As measured, SrTiO3 (I4/mcm) has a band gap of 3.26 eV (perovskite, single crystal, 3 K, optical absorption).
Task: estimate the HSE result for tetragonal strontium titanate (space group I4/mcm).
Answer: theoretical least direct gap 3.44 eV and theoretical band gap with spin-orbit coupling 3.43 eV

Task: estimate the anisotropic Eliashberg theory in r2SCAN result for Rh6Sc2B (space group Fm-3m).
Answer: superconducting temperature by anisotropic Eliashberg theory in r2SCAN, with any correction for spin-orbit coupling 0.0 K

Task: estimate the r2SCAN+U result for V2TiCrSr4O12 (space group Cmmm).
Answer: largest atomic moment 2.27 μB, magnetisation 0.00 T and lead of parallel spins over the best other order -39.6 meV per magnetic atom

Task: estimate the r2SCAN+rVV10 result for a (110) slab of trifluorosulfonium tetrafluoroborate ((SF3)(BF4)) (space group I23).
Answer: ionization potential 9.36 eV

Task: estimate the r2SCAN+U result for Ti3O4 (space group Pnma).
Answer: largest atomic moment 0.70 μB and magnetisation 0.00 T

Q: What does DD-r2SCANH with spin-orbit coupling give for RbTaN2 (space group Pna21)?
A: The excess of the least direct gap over the band gap by DD-r2SCANH is 0.06 eV.

Task: estimate the HSE06+D3 result for YIrSe3 (space group Pnma).
Answer: theoretical band gap 1.25 eV

Task: estimate the r2SCAN, with independent particles result for ditantalum nitride (Ta2N) (space group P4_2/mnm).
Answer: film's extinction coefficient k at 365 nm 2.73 and film's refractive index n at 365 nm 2.64

Task: estimate the HSE result for SrHfB2O6 (space group R-3).
Answer: theoretical band gap 7.10 eV

Q: What does r2SCAN+rVV10 give for NaSbTeO6 (space group P4_2nm)?
A: The volume is 11.6 Å³ per atom.

Task: estimate the r²SCAN result for GaCrV2 (space group F-43m).
Answer: density 6.65 g/cm³, energy above competing phases 77 meV/atom, cohesive energy 4.05 eV/atom and states at Fermi level 0.60 per eV per atom

Task: estimate the r²SCAN result for Ca2AsS (space group R-3m).
Answer: formation energy -1.71 eV per atom

Task: estimate the r²SCAN result for Zr2Sc2YN5 (space group C2/m).
Answer: volume 12.3 Å³ per atom

Task: estimate the r2SCAN+rVV10 result for BeZr2GeTe (space group P-6m2).
Answer: density 6.96 g/cm³, energy above competing phases -26 meV/atom, cohesive energy 5.38 eV/atom and states at Fermi level 0.20 per eV per atom

Task: estimate the r²SCAN result for Pd8Lu3Sb4 (space group Fm-3m).
Answer: net magnetic moment 0.00 μB per atom

Task: estimate the Boltzmann equation in r2SCAN+rVV10 result for Pb4AsP3 (space group R-3).
Answer: share of the lattice thermal conductivity that is tunnelling between modes at 300 K by the Boltzmann equation in r2SCAN 2.35 %, ratio of the best direction's lattice thermal conductivity to the worst's at 300 K by the Boltzmann equation in r2SCAN 1.20, lattice thermal conductivity in its worst direction at 300 K by the Boltzmann equation in r2SCAN 1.53 W/(m K), mean width of the phonons, as a share of their frequency, at 300 K by the Boltzmann equation in r2SCAN 1.16 % and mean lattice thermal conductivity at 300 K by the Boltzmann equation in r2SCAN 1.74 W/(m K)

Task: estimate the HSE result for LiNa5B6O12 (space group C2).
Answer: theoretical least direct gap 6.04 eV

Q: What does r2SCAN+rVV10 give for In2LiGeSb (space group I2_12_12_1)?
A: The formation energy is -0.25 eV per atom.

As measured, CaTiSiO5 (titanite, P21/c) has a formation enthalpy of -2603 kJ/mol (298 K).
Q: What does PBE0 give for titanite (calcium titanium silicate) (space group C2/c)?
A: The formation energy is -3.20 eV per atom.

Task: estimate the r²SCAN result for YLiH4 (space group I4_1/a).
Answer: formation energy -0.55 eV per atom

Task: estimate the r²SCAN result for a (100) slab of tetrairon nitride (Fe4N) (space group I4/mmm).
Answer: work function 4.49 eV

Task: estimate the r²SCAN result for SnRu4TaYGe (space group P4/mmm).
Answer: bulk modulus 205 GPa

Task: estimate the r2SCAN+U result for vanadium monoxide (VO) (space group Cmcm) (remark: without scattering by spins).
Answer: lattice thermal conductivity along a at 300 K by the Boltzmann equation in r2SCAN+U 40.74 W/(m K), lattice thermal conductivity along b at 300 K by the Boltzmann equation in r2SCAN+U 33.55 W/(m K), lattice thermal conductivity along c at 300 K by the Boltzmann equation in r2SCAN+U 31.60 W/(m K), lattice thermal conductivity in its best direction at 300 K by the Boltzmann equation in r2SCAN+U 40.74 W/(m K) and mean lattice thermal conductivity with one isotope of each element at 300 K by the Boltzmann equation in r2SCAN+U 35.32 W/(m K)

Q: What does HSE give for zirconium dichloride (ZrCl2) (space group P6_3/mmc)?
A: The theoretical band gap is 1.37 eV.

Q: What does Boltzmann transport at a constant relaxation time (r2SCAN's bands fitted to HSE06's, with spin-orbit coupling) give for NiCs2Te2 (space group Pbam) (temperature: 600, bands: hse06, doping: 21)?
A: The Seebeck coefficient with 10²¹ holes per cm³ at 600 K from the bands alone is 99 μV/K, the conductivity mass with 10²¹ holes per cm³ at 600 K is 2.71 mₑ, the complexity factor with 10²¹ holes per cm³ at 600 K is 0.5, the peak power factor with holes at 600 K for 10 fs is 11.2 μW/(cm K²), the peak power factor with holes at 600 K for 10 fs along the best axis is 41.3 μW/(cm K²) and the ratio of the best axis's peak power factor with holes at 600 K to the worst axis's at that doping is 555.9.

Q: What does r2SCAN+rVV10 give for Na2NbN2 (space group R-3m)?
A: The theoretical band gap is 0.00 eV.

Q: What does r²SCAN give for AlMgLiF6 (space group P4_2nm)?
A: The formation energy is -3.72 eV per atom.

Q: What does r2SCAN+U give for Nb2TiCoO8 (space group C2)?
A: The density is 5.19 g/cm³ and the energy above competing phases is 40 meV/atom.

Task: estimate the r2SCAN, with HSE06's ε∞ result for gadolinium pyrosilicate (Gd2Si2O7) (space group P-1).
Answer: static dielectric constant 13.4

Q: What does GGA-PBEsol give for Mo2W2TlNa2O12 (space group P4_2/nnm) (wavelength: 555, thickness: 200)?
A: The least plasma energy over polarisations is 4.79 eV, the ratio of the second-greatest to the greatest of the three principal plasma energies is 1, the width of the clear window above the lowest plasmon is 0.00 eV, the reflectance at 555 nm is 8 %, the plasmonic quality −ε1/ε2 at 555 nm is 0.00 and the lightness L* is 35.

Q: What does HSE give for CdAg2GeTe2Se2 (space group C2)?
A: The least vertical distance from the electrons' band to the next, near its edge, in HSE06, up to 5 eV is 1.71 eV.

Task: estimate the r²SCAN result for YB2C3 (space group Cmmm) (spin-orbit: if heavy).
Answer: resistivity at 300 K of a square wire 8 nm wide in r2SCAN, with any correction for spin-orbit coupling 31.3 μΩ cm